Simulation summary

Compound	Symmetry	Case	Functional	Remark	Result	experimental value
LaIn3	Pm-3m	uniaxial strain ∥ [110]: +1.5%	PBE+D3(BJ)	-	average volume per atom 26.6 Å3/atom	-
orthorhombic OsB2	-	(010) in-plane biaxial strain of +2.4%	MACE-MPA-0 (machine-learned potential)	-	average volume per atom 9.2 Å3/atom	unstrained OsB2 (Pmmn): volume = 9.14 Å³/atom (diffraction)
AlBN2	P-4m2	-	GGA-PBEsol	-	isotropic shear modulus μ (Hill approximation) 178.3 GPa; modulus of elasticity (Hill average) 437.7 GPa; maximum zone-centre vibrational frequency of the computational cell 937.6 1/cm; ν (Hill average) 0.227; polycrystalline longitudinal sound velocity 12.22 km s⁻¹; isotropic aggregate VS 7.256 km s⁻¹	-
rock-salt ZrC	-	-	r2SCAN+rVV10	-	calculated band gap 0.00 eV	-
GaAl2N3	P3m1	-	HSE	-	calculated band gap 4.29 eV	GaAl2N3 (alloy, P63mc): band gap = 4.87 eV (film, optical transmittance and reflectance)
ZnSiN2	R-3m	(0001) in-plane biaxial strain of -0.8%	GGA-PBE	-	average volume per atom 8.7 Å3/atom	-
Au	-	(001) in-plane biaxial strain of -2%	GGA-PBE	-	average volume per atom 18.1 Å3/atom	unstrained Au (Fm-3m): volume = 16.96 Å³/atom (diffraction)
ordered Mg0.5Zn0.5O	R3m	(0001) in-plane biaxial strain of +1.5%	PBEsol on HSE06 bands + spin-orbit coupling	-	electron mobility averaged over all directions at 300 K 212.4 cm2/V·s; electron mobility at 300 K averaged over directions in the strained plane 217.5 cm2/V·s; out-of-plane component of the electron mobility μn under in-plane strain (300 K) 202.1 cm2/V·s	-
ScInAlN3	P3m1	-	DFT-LDA	without LO-TO splitting	top zone-centre optical mode 680 1/cm	-
rock-salt LiBr	Fm-3m	-	GGA-PBE	-	calculated band gap 4.89 eV	band gap = 7.6 eV (rock salt, mostly low-temperature values)
Mg3CdAg4	Im-3m	-	r²SCAN	doubtful: it includes the strain energy of another functional's geometry	ΔEf -0.18 eV per atom	-
hcp Ag	-	1.5 GPa	SCC-DFTB (tight binding)	-	calculated band gap 0.00 eV	Ag (phase not stated) at ambient pressure: band gap = 0 eV (a metal, no gap)